According to DFT-LDA, Ni<sub>2</sub>La (P6/mmm, No. 191) has a density of states within about 0.2 eV of the Fermi energy of 1.100 states/eV per atom and an average band velocity magnitude at E<sub>F</sub> of 2.194 10⁵ m/s.
According to PET-OMat-S (machine-learned potential), VGaCGe (P3m1, No. 156) has a ΔH<sub>f</sub> of 0.5 eV atom⁻¹.
At the SCAN level, rhombohedral FeLaO<sub>3</sub> (R-3c, No. 167) (ferromagnetic) (remark: doubtful) shows a ΔH<sub>f</sub> of -2.8 eV atom⁻¹. In the lab, FeLaO3 (Pnma) shows a formation enthalpy of -1351 kJ/mol (compiled experimental thermochemistry).
At the HSEsol level, Zn<sub>2</sub>MgS<sub>2</sub>Se (P3m1, No. 156) shows a calculated minimum direct band gap of 2.844 eV.
At the GGA-PBEsol level, AgO (P4<sub>2</sub>/mmc, No. 131) (biaxially strained by -0.75% in the (001) plane) shows a lowest optical phonon frequency at Γ (imaginary shown as negative) of 117.2 cm^-1.
According to DFT-LDA, NbSeTe (P6<sub>3</sub>mc, No. 186) (remark: doubtful: it includes the strain energy of another functional's geometry) has a ΔH<sub>f</sub> of -0.6 eV atom⁻¹.
At the GGA-PBE level, HgZnTe2 (P-4m2) (remark: without LO-TO splitting) shows a highest optical phonon frequency at Γ of 157 cm^-1.
At the revTPSS level, Pd<sub>10</sub>HfCa (P6/mmm, No. 191) (remark: doubtful: it includes the strain energy of another functional's geometry) shows a ΔH<sub>f</sub> of -0.2 eV atom⁻¹.
According to GGA-PBEsol, B<sub>4</sub>P<sub>2</sub>AsSb (Pmm2, No. 25) (+2% axial strain in the [001] direction) has an average volume per atom of 14 Å³ per atom.
According to GGA-PBEsol, SnSi11 (C222) (-0.8% biaxial strain in the (001) plane) has an average volume per atom of 16 Å³ per atom.
According to DFT-LDA, NiCoSi<sub>2</sub> (P2<sub>1</sub>, No. 4) (+2% axial strain in the [001] direction) has an average volume per atom of 11 Å³ per atom.
According to GGA-PBEsol, Ti3C2Ge (P63/mmc) (-3% uniaxial strain along [1-100], other dimensions held) has a density of states within about 0.4 eV of the Fermi energy of 0.304 states/eV per atom, a total energy per atom referenced to zero strain of 14.96 meV per atom and a uniaxial stress (tension positive) of -12.40 GPa.
At the GGA-PBE level, Pb4SSeTe2 (Pmm2) shows a lowest optical phonon frequency at Γ (imaginary shown as negative) of -75.22 cm^-1.
At the LAK level, ordered Sn<sub>0.25</sub>Si<sub>0.25</sub>Ge<sub>0.5</sub> (P-4m2, No. 115) shows an average volume per atom of 26 Å³ per atom.
At the GGA-PBEsol level, β-Co shows an elastic stiffness coefficient c<sub>12</sub> of 196.2 GPa, an elastic stiffness coefficient c<sub>44</sub> of 163.2 GPa, a largest local spin magnetic moment μ<sub>spin</sub> of 1.630 Bohr magnetons, a Poisson's ratio (Hill) of 0.295, a longitudinal wave speed c<sub>L</sub> in a polycrystal of 6.470 km s⁻¹ and a transverse wave speed c<sub>T</sub> in a polycrystalline solid of 3.489 km s⁻¹. As measured, it has a C12 of 160 GPa (298 K), a C44 of 92 GPa (298 K) and a Poisson's ratio of 0.337 (β (fcc), 298 K). As measured, Co (P63/mmc) has a transverse speed of sound of 3.04 km/s (polycrystal). As measured, Co (cubic close-packed (fcc), nanocrystalline, Fm-3m) has an ordered moment of 1.8 μB (film, 21.6 nm, for Co, 300 K, SQUID magnetometry). As measured, Co (hcp, P63/mmc) has a longitudinal speed of sound of 5798 m/s (polycrystal).
At the DFT-LDA level, wurtzite InN (P6<sub>3</sub>mc, No. 186) (biaxially strained by -2.25% in the (10-10) plane) (remark: without LO-TO splitting) shows a highest optical phonon frequency at Γ of 595 cm^-1. Measurements on InN (F-43m) find a highest zone-centre phonon of 457 cm⁻¹ (film, Raman scattering).